DFT results

NdMnWO₆ (P2₁) | r²SCAN+U (remark: 4f moments left out) | magnetic moment: 0.00 μB/atom
Np2Se5 (P42/nmc) | r2SCAN | volume: 23.5 Å3/atom [observed: volume 22.57 Å³/atom (100 K, diffraction)]
LiIn2 (P63/mmc) | r2SCAN | volume: 24.1 Å3/atom
BaCu₂F₆ (I422) | HSE06 | magnetic moment: 0.00 μB/atom